## (001)-oriented B1 hafnium(IV) carbide surface, 4.6 Å film
LDA results
surface energy γ: 2.24 J/m2
experiment: HfC (phase not stated): mean surface energy 1.825 J/m² (1773 K, multiphase equilibrium)

## (010)-oriented monoclinic Al2In2BP5 surface (Cm), 5.8 Å film
r²SCAN results
surface energy γ: 0.84 J/m2

## trigonal Ti2NbCN2 (P3m1), substitutional Se on the C site (Se_C), 1 in 4
GGA-PBE results
a-axis length: 3.123 Å
c-axis lattice parameter: 7.660 Å
mean dopant–neighbour distance over the 6 closest atoms: 2.461 Å
per-atom volume change ΔV/V0: 5.870 %

## (11-20)-oriented trigonal Sr2CaF6 surface (P-3m1), 7.9 Å film
GGA-PBEsol results
calculated E_gap: 5.91 eV

## monoclinic Bi2TeSe2 (C2/m)
HSE results
calculated E_gap: 0.49 eV
experiment: Bi2TeSe2 (alloy, R-3m): band gap 0.25 eV (ARPES at 10-80 K)

## (010)-oriented monoclinic ordered Hf0.5Zr0.5O2 surface (P21/m), 5.4 Å film
HSE06@PBE results
electron affinity (EA): 1.78 eV

## monoclinic NiPt (C2/m)
GGA-PBEsol results
net magnetization: 0.56 μB per atom
experiment: Ni0.5Pt0.5 (alloy, Fm-3m): saturation moment per atom 0.22 μB (average moment per atom)

## MoAsBr, substitutional Cl on the Br site (Cl_Br) in a sheet, 1 in 12
HSEsol results
remark: doubtful
electron affinity (EA): 4.98 eV

## cubic ordered GaSb0.25As0.75 (P-43m), neutral Ga antisite on the As site (Ga_As), 32-atom cell, from the pure elements
PBEsol+D3(BJ) results
remark: doubtful: it includes the strain energy of another functional's geometry
defect formation enthalpy ΔHf: 1.66 eV

## 2H-WTe2 (P63/mmc), sheet, 2 layers
r²SCAN+rVV10 results
directionally averaged hole effective mass (harmonic mean): 0.388 m₀

## (010)-oriented orthorhombic Ge2N2O surface (Cmc21), 8.8 Å film
GGA-PBE results
average distance from each atom to its closest neighbor: 1.799 Å
geometric slab thickness excluding atomic radii: 7.379 Å
minimum distance between any two atoms: 1.750 Å

## (110)-oriented tetragonal Sc3InAlN5 surface (I4mm), 6.7 Å film
GGA-PBEsol results
electron affinity (EA): 2.94 eV

## (110)-oriented orthorhombic ZrSnS4 surface (Imma), 7.6 Å film
r²SCAN results
electron affinity (EA): 5.12 eV

## (100)-oriented theta-aluminium oxide surface, 5.7 Å film
PBE+D3(BJ) results
electron affinity (EA): 2.78 eV
experiment: Al2O3 (phase not stated): electron affinity 1.35 eV

## (11-20)-oriented trigonal ordered W0.5Mo0.5N surface (P3m1), 4.4 Å film
GGA-PBEsol results
surface energy γ: 1.62 J/m2

## (001)-oriented monoclinic Ni3In2Sb2 surface (C2/m), 14.9 Å film
r²SCAN results
average distance from each atom to its closest neighbor: 2.531 Å
geometric slab thickness excluding atomic radii: 12.87 Å
minimum distance between any two atoms: 2.440 Å

## (110)-oriented chalcopyrite copper indium selenide surface, 6.1 Å film
PET-MAD-S 1.6 (machine-learned potential) results
surface energy γ: 0.41 J/m2

## rhombohedral Sb2Te3 (antimony tritelluride) (R-3m), neutral Sb monovacancy (V_Sb), under -1% of biaxial strain in the (0001) plane, 35-atom cell, Sb-rich
PBE+D3(BJ) results
remark: doubtful
defect formation enthalpy ΔHf: 1.22 eV

## (100)-oriented B19 TiPt surface (Pmma), 6.9 Å film
GGA-PBE results
density of states within about 0.2 eV of the Fermi energy: 1.254 states/eV per atom

## cubic NiH (nickel monohydride) (Fm-3m), (001) surface plane, 11.2 Å film
BLYP results
E_vac − EF: 4.05 eV

## orthorhombic HgZn3S2Se2 (Pmm2)
HSE results
calculated largest energy gap near the Fermi level: 1.703 eV
calculated energy of the lowest unoccupied state relative to the highest occupied state: 1.703 eV

## Sn2CSi5 (Cmm2)
GGA-PBEsol results
a-axis length: 7.566 Å
b-axis lattice constant: 7.748 Å
c-axis lattice parameter: 5.517 Å

## rhombohedral GaS (gallium monosulfide) (R3m), sheet, 4 layers
PBE+D3(BJ) results
cleavage energy: 0.30 J/m2

## rhombohedral BiSbTe3 (R3m), sheet, 1 layer
PBE+rVV10L results
ionization potential (IP): 5.18 eV

## monoclinic CrCl3 (chromic chloride) (C2/m), sheet, 2 layers
HSE03 results
net magnetization: 0.75 μB per atom

## trigonal Ca3Zn6As3Bi2P (P31m)
GGA-PBE results
formation enthalpy: -0.51 eV per atom

## orthorhombic Cs3VCr2F12 (Amm2)
r²SCAN results
net magnetization: 0.44 μB per atom

## (11-20)-oriented rhombohedral ordered Cs0.5K0.5Br surface (R-3m), 7.4 Å film
WC results
calculated E_gap: 3.53 eV

## trigonal ordered Sc0.5Al0.5N (P3m1), substitutional C on the N site (C_N) (next to 1 Al and 3 Sc), 1 in 18
GGA-PBEsol results
total magnetization of the cell: 1 μB
largest single-site spin moment (m_max): 0.364 μB

## rhombohedral elemental antimony (R-3m)
GGA-PBEsol results
density of states within about 0.4 eV of the Fermi energy: 0.222 states/eV per atom

## MnGa, (101) film, about 9 Å thick ({111} on the underlying cubic axes), with Al for the outermost Ga
GGA-PBE results
average distance from each atom to its closest neighbor: 2.623 Å
vertical distance between the top and bottom atoms: 6.809 Å
nearest-neighbour distance from a substitution site to the rest of the slab: 2.643 Å

## trigonal La2YAl3O9 (P-3m1)
GGA-PBE results
volume per atom: 10.8 Å³ per atom